Simulation summary

cadmium germanium arsenide (CdGeAs2) [P-4m2]; PET-OMat-S (machine-learned potential); V/N 27 Å³/atom
Zn3PbSSe3 [Pmm2], uniaxially strained by +0.5% along [010]; HSE06; V/N 26 Å³/atom
gamma-MoC [P-6m2], +2% uniaxial strain along [1-100]; MACE-MPA-0 (machine-learned potential); V/N 10 Å³/atom
ordered Sr2PCl0.5I0.5 [R-3m]; r2SCAN; V/N 32 Å³/atom
FePtZnCu [I-4m2]; PBEsol; V/N 13 Å³/atom
ordered K3Zn0.5Cd0.5H5 [I-42m], biaxially strained by -2% in the (001) plane; PBEsol; V/N 17 Å³/atom
Ag5F4I [I4/m], biaxially strained by +2.25% in the (001) plane; PBEsol; V/N 17 Å³/atom
ordered Ta0.25Nb0.75As0.25P0.75 [Cm], at p = 5 GPa; PET-OMat-S (machine-learned potential); V/N 16 Å³/atom
Li2MoO4 [Fd-3m]; PET-OMAD-S (machine-learned potential); V/N 11 Å³/atom [observed: Li2MoO4 (R-3): volume = 13.49 Å³/atom (150 K, diffraction)]
PdLa4O7 [C2/m], uniaxially strained by -0.5% along [001]; PET-OMAD-S (machine-learned potential); V/N 15 Å³/atom [observed: unstrained PdLa4O7 (C2/m): volume = 15.51 Å³/atom (diffraction)]
Hg4Sr2Ba [Immm], biaxially strained by -4.5% in the (001) plane; r2SCAN; V/N 32 Å³/atom
germanium (Ge) [C2/m]; r2SCAN; V/N 24 Å³/atom [observed: Ge (Fd-3m): volume = 22.64 Å³/atom (298 K, diffraction)]